Computed values

Task: estimate the PBE result for a sheet of Mo2SSe3 (+1% uniaxial strain along a shortest lattice vector).
Answer: lowest zone-centre optic mode frequency (negative when imaginary) 112.5 cm^-1

Task: estimate the PET-OMat-S (machine-learned potential) result for tetragonal barium titanium oxide.
Answer: lowest zone-centre optic mode frequency (negative when imaginary) -143.4 cm^-1

Q: What does PET-OMat-S (machine-learned potential) give for Mo3AlC2 MAX phase?
A: The lowest zone-centre optic mode frequency (negative when imaginary) is 54.74 cm^-1.

Q: What does PET-OMat-S (machine-learned potential) give for Pb2TeS in R-3m (+1.5% biaxial strain parallel to (0001))?
A: The lowest zone-centre optic mode frequency (negative when imaginary) is -29.70 cm^-1.

Task: estimate the MACE-MPA-0 (machine-learned potential) result for K2CoNiF6 in P4/mmm.
Answer: lowest zone-centre optic mode frequency (negative when imaginary) 95.27 cm^-1

Task: estimate the PBEsol result for wurtzite gallium monophosphide (-0.75% biaxial strain parallel to (0001)).
Answer: lowest zone-centre optic mode frequency (negative when imaginary) 74.24 cm^-1, average high-frequency dielectric constant 10.33 and directionally averaged long-wavelength refractive index 3.215
Experimentally, unstrained GaP (F-43m) has an electronic permittivity of 9.11 and a refractive index of 3.31 (typical value).

Task: estimate the PBE result for Ge3C in P63mc.
Answer: lowest zone-centre optic mode frequency (negative when imaginary) 53.07 cm^-1

Task: estimate the GFN1-xTB (tight binding) result for anatase (titanium(IV) oxide) (under uniaxial strain of -1% in the [110] direction).
Answer: lowest zone-centre optic mode frequency (negative when imaginary) -93.68 cm^-1

Q: What does PET-OMAD-S (machine-learned potential) give for Hf3ZrN2 in Amm2?
A: The lowest zone-centre optic mode frequency (negative when imaginary) is 30.63 cm^-1.

Q: What does EAM (force field) give for L11 NiCu in R-3m (at 4.5 GPa)?
A: The lowest zone-centre optic mode frequency (negative when imaginary) is 126.0 cm^-1.

Task: estimate the PBE result for Ga2CS in R3m.
Answer: lowest zone-centre optic mode frequency (negative when imaginary) 101.3 cm^-1

Q: What does SevenNet-0 (machine-learned potential) give for Ba2ZrRuO6 in P4/mmm (remark: not the ground state)?
A: The lowest zone-centre optic mode frequency (negative when imaginary) is 74.59 cm^-1.

Task: estimate the MACE-MPA-0 (machine-learned potential) result for PbV3O8 in Cmmm.
Answer: lowest zone-centre optic mode frequency (negative when imaginary) -134.2 cm^-1

Task: estimate the PBE result for titanium(III) nitride (+3.6% biaxial strain parallel to (001), zero out-of-plane strain).
Answer: lowest zone-centre optic mode frequency (negative when imaginary) 397.9 cm^-1

Task: estimate the PBEsol result for AlGaSbAs in Pmm2.
Answer: lowest zone-centre optic mode frequency (negative when imaginary) 62.52 cm^-1

Task: estimate the PET-OMat-S+D3(BJ) (machine-learned potential) result for InGaSe2 in P-6m2.
Answer: lowest zone-centre optic mode frequency (negative when imaginary) 19.07 cm^-1

Task: estimate the PET-OMAD-S (machine-learned potential) result for SrAg2Zn2 in I4/mmm.
Answer: lowest zone-centre optic mode frequency (negative when imaginary) 53.75 cm^-1

Task: estimate the PET-OMat-S+D3(BJ) (machine-learned potential) result for SnPtS4 in P2/m (at 2 GPa).
Answer: lowest zone-centre optic mode frequency (negative when imaginary) 102.6 cm^-1

Q: What does SevenNet-0 (machine-learned potential) give for Fe3Co3Pb2C2 in Pmmm?
A: The lowest zone-centre optic mode frequency (negative when imaginary) is 55.48 cm^-1.

Task: estimate the PBEsol result for rock-salt lead monotelluride in Fm-3m (under uniaxial strain of +1.2% in the [001] direction).
Answer: lowest zone-centre optic mode frequency (negative when imaginary) 24.17 cm^-1

Q: What does r2SCAN give for Ga2PAs in Pmn21 (+2% biaxial strain parallel to (001), zero out-of-plane strain)?
A: The lowest zone-centre optic mode frequency (negative when imaginary) is 81.35 cm^-1.

Q: What does PET-OMat-S+D3(BJ) (machine-learned potential) give for Al2NP in R3m (+2.4% biaxial strain parallel to (0001))?
A: The lowest zone-centre optic mode frequency (negative when imaginary) is 143.9 cm^-1.

Q: What does r2SCAN give for Ga4P2AsSb in R3m?
A: The lowest zone-centre optic mode frequency (negative when imaginary) is 43.80 cm^-1.

Task: estimate the PBE result for Ag2Sn3 in P-3m1.
Answer: lowest zone-centre optic mode frequency (negative when imaginary) 43.52 cm^-1

Q: What does PBE give for SnWO5 in Pm?
A: The lowest zone-centre optic mode frequency (negative when imaginary) is -121.1 cm^-1.

Task: estimate the PET-OMAD-S (machine-learned potential) result for Sr2Hg4CdAl in R-3m.
Answer: lowest zone-centre optic mode frequency (negative when imaginary) 24.34 cm^-1

Q: What does SevenNet-0 (machine-learned potential) give for Ir2NiAgAl4 in Cmmm?
A: The lowest zone-centre optic mode frequency (negative when imaginary) is 30.97 cm^-1.

Q: What does r2SCAN give for orthorhombic ZnSb in Pbca (+2% uniaxial strain along [100])?
A: The lowest zone-centre optic mode frequency (negative when imaginary) is 41.68 cm^-1.

Q: What does PBEsol give for an isolated sheet of magnesium dibromide?
A: The lowest zone-centre optic mode frequency (negative when imaginary) is 91.01 cm^-1.

Task: estimate the LDA result for Cd5Al3 in F222.
Answer: lowest zone-centre optic mode frequency (negative when imaginary) 39.39 cm^-1

Task: estimate the PBEsol result for Cd2ZnSeTe2 in P3m1 (+0.75% biaxial strain parallel to (0001)).
Answer: lowest zone-centre optic mode frequency (negative when imaginary) 30.68 cm^-1

Task: estimate the PET-OMat-S (machine-learned potential) result for an isolated sheet of ZrSnSe4.
Answer: lowest zone-centre optic mode frequency (negative when imaginary) 18.42 cm^-1